DFT results

crystal; symmetry; system; method; remark; result; experimental value
trigonal HfS₆Si₂; P3̄1m, trigonal; -; r²SCAN+D3(BJ); -; electron effective mass 0.54 m_e; -
alpha-Cl₆W; -; at 2 GPa; HSE06+D3; without LO-TO splitting; highest zone-center phonon 429 cm-1; Cl6W (R-3) at ambient pressure: highest zone-centre phonon 409 cm⁻¹ (powder, 295 K, FT-Raman)
tetragonal CGeSn₂; I4̄2d, tetragonal; -; HSE06; doubtful: it includes the strain energy of another functional's geometry; formation energy 0.55 eV/atom; -
triclinic MoTa₁₀W; P1̄, triclinic; -; PBEsol; -; "density of states within about 0.4 eV of the Fermi level 1.108 states/eV per atom; highest zone-centre vibration of the computed cell 208.3 cm⁻¹; energy of mixing from Ta5Mo and Ta5W in the C2/m structure 0.279 meV/atom"; -
Zr4CN3; Pmmm; -; r2SCAN; -; resistivity at 300 K 15.9 μΩ cm; -
orthorhombic AgCu₄In; Cmmm, orthorhombic; -; HSE06; -; computed band gap 0.00 eV; -
tetragonal GeMgP₄SiZn; I4̄, tetragonal; -; r2SCAN; -; "hole mass (harmonic mean over directions) 0.342 m_e; highest zone-centre vibration of the computed cell 460.8 cm⁻¹; energy of mixing from Zn2GeSiP4 and Mg2GeSiP4 in the I-4 structure 17.25 meV/atom"; -
orthorhombic Cd₂MgPd₃Zn₂; Immm, orthorhombic; -; PBEsol; -; volume 15.7 Å³/atom; -